Computed values

DFT (PBE) predicts that a (111) slab of awaruite (FeNi<sub>3</sub>) (8.2-Å-thick slab) has a net magnetic moment μ of 1.19 Bohr magnetons per atom.
DFT (PBEsol) predicts that FeRbS<sub>2</sub> (001) (C2/c, No. 15) (4.8-Å-thick slab) has a net magnetic moment μ of 0.73 Bohr magnetons per atom.
r2SCAN meta-GGA predicts that FeNaO<sub>2</sub> (11-20) (R-3m, No. 166) (8.6-Å-thick slab) has a net magnetic moment μ of 1.08 Bohr magnetons per atom.
AM05 gives Fe<sub>2</sub>NiRu (P4/mmm, No. 123) a net magnetic moment μ of 1.68 Bohr magnetons per atom.
RPBE gives the (010) surface of Fe3Co2Ni (Cmmm) (5.8 Å film) a net magnetic moment μ of 2.13 Bohr magnetons per atom.
revPBE gives L10 NiFe (P4/mmm) a net magnetic moment μ of 1.63 Bohr magnetons per atom. In the lab, Fe0.5Ni0.5 (alloy, Fm-3m) shows a saturation moment per atom of 1.65 μB (magnetisation).
DFT-LDA predicts that MnNb (Cmmm, No. 65) has a net magnetic moment μ of 0.21 Bohr magnetons per atom.
DFT (PBE) gives FeO<sub>6</sub>Sn<sub>2</sub>Ta (Fm-3m, No. 225) (remark: not the ground state) a net magnetic moment μ of 0.50 Bohr magnetons per atom.
DFT (PBE) gives the (10-10) surface of Co2Cu (P-3m1) (10.7 Å film) a net magnetic moment μ of 1.11 Bohr magnetons per atom.
DFT (PBEsol) predicts that the (010) surface of RhCoPt2 (C2/m) (8.1 Å film) has a net magnetic moment μ of 0.76 Bohr magnetons per atom.
DFT-LDA predicts that B2 FeV has a net magnetic moment μ of 0.37 Bohr magnetons per atom. Measurements on it find a saturation moment per atom of 0.41 μB (saturation magnetisation).
DFT (PBEsol) predicts that Co<sub>2</sub>Pd (001) (Immm, No. 71) (7.9-Å-thick slab) has a net magnetic moment μ of 1.35 Bohr magnetons per atom.
r2SCAN meta-GGA gives As<sub>2</sub>Fe<sub>2</sub>K (101) (I4/mmm, No. 139) (3.6-Å-thick slab) (remark: doubtful: the k-mesh, or the interpolation on it, may be too coarse) a net magnetic moment μ of 0.87 Bohr magnetons per atom.
r2SCAN meta-GGA predicts that Au<sub>5</sub>CuNi<sub>6</sub> (Pmm2, No. 25) (remark: doubtful) has a net magnetic moment μ of 0.31 Bohr magnetons per atom.
DFT (PBEsol) predicts that ordered Hf<sub>0.5</sub>Ti<sub>0.5</sub>VO<sub>4</sub> (P1, No. 1) has a net magnetic moment μ of 0.17 Bohr magnetons per atom.
DFT (PBEsol) gives the (110) surface of Co2FeSi (Fm-3m) (3.9 Å film) a net magnetic moment μ of 1.24 Bohr magnetons per atom.
DFT (PBE) predicts that Co3Pd (Pm-3m) has a net magnetic moment μ of 1.44 Bohr magnetons per atom.
DFT (PBEsol) gives alpha-Co a net magnetic moment μ of 1.60 Bohr magnetons per atom. Experiment gives it a saturation moment per atom of 1.72 μB (bulk).
DFT (PBEsol) predicts that PtFeCo3Ni3 (C2/m) has a net magnetic moment μ of 1.24 Bohr magnetons per atom.
BLYP gives ordered PbBiFeZr<sub>0.5</sub>Ti<sub>0.5</sub>O<sub>6</sub> (C2, No. 5) (remark: not the ground state) a net magnetic moment μ of 0.50 Bohr magnetons per atom.
optB88-vdW gives the (100) surface of FeNi4 (C2/m) (7.2 Å film) a net magnetic moment μ of 1.06 Bohr magnetons per atom.
HSE06 hybrid DFT gives MnZnS2 (P3m1) (remark: not the ground state) a net magnetic moment μ of 1.25 Bohr magnetons per atom.
DFT (PBEsol) predicts that AlCo<sub>2</sub>Fe (110) (P4/mmm, No. 123) (6.1-Å-thick slab) has a net magnetic moment μ of 1.28 Bohr magnetons per atom.
AM05 gives tetragonal MoO<sub>2</sub> a net magnetic moment μ of 0.63 Bohr magnetons per atom.
DFT (PBE) predicts that a (11-20)-cut slab of CrNaSe<sub>2</sub> (approximately 8 Å thick, indexed in the ordered unit cell, with Cu on the outermost Na sites) has a net magnetic moment μ of 0.75 Bohr magnetons per atom.
DFT (PBEsol) predicts that Co<sub>3</sub>Mo (Pm-3m, No. 221) has a net magnetic moment μ of 0.12 Bohr magnetons per atom.
DFT (PBE) predicts that Fe<sub>2</sub>MoTi (P4/mmm, No. 123) has a net magnetic moment μ of 0.48 Bohr magnetons per atom.
DFT-LDA gives BaCoNiAs2 (I-4m2) a net magnetic moment μ of 0.11 Bohr magnetons per atom.
DFT-LDA gives Fe2Ni3 (C2/m) a net magnetic moment μ of 1.38 Bohr magnetons per atom. In the lab, Fe0.4Ni0.6 (alloy, Fm-3m) shows a saturation moment per atom of 1.45 μB.
PBE+U predicts that monoclinic NiO<sub>4</sub>W (001) (9.9-Å-thick slab) has a net magnetic moment μ of 0.33 Bohr magnetons per atom.
DFT (PBEsol) predicts that the (11-20) surface of CoCu (P-6m2) (7.4 Å film) has a net magnetic moment μ of 0.83 Bohr magnetons per atom.
DFT (PBEsol) gives FePd (11-20) (R-3m, No. 166) (5.3-Å-thick slab) a net magnetic moment μ of 1.66 Bohr magnetons per atom.